compound & symmetry & system & measured & theory & remark & result \\
\hline
trigonal Sn2S3Te & P3m1, no. 156 & Cl_S (site 2 of 3), on 1 of 12 sublattice sites & - & SevenNet-0 (machine-learned potential) & doubtful: it includes the strain energy of another functional's geometry & substitution energy E_sub -0.80 eV \\
rhombohedral MgGeSn2O6 & R3, no. 146 & - & - & MACE-MPA-0 (machine-learned potential) & - & mean atomic volume 12.7 A^3/atom \\
trigonal Cd2SSe & P3m1, no. 156 & (11-20) slab, slab thickness = 4.2 Å & - & AM05 & - & E_vac − E_CBM 3.53 eV \\
orthorhombic germanium monosulfide & Pnma, no. 62 & 2D sheet, layer count 1 & GeS (Pnma): electron affinity = 4.11 eV (photoemission ionisation energy minus band gap) & rev-vdW-DF2 & - & E_vac − E_CBM 3.52 eV \\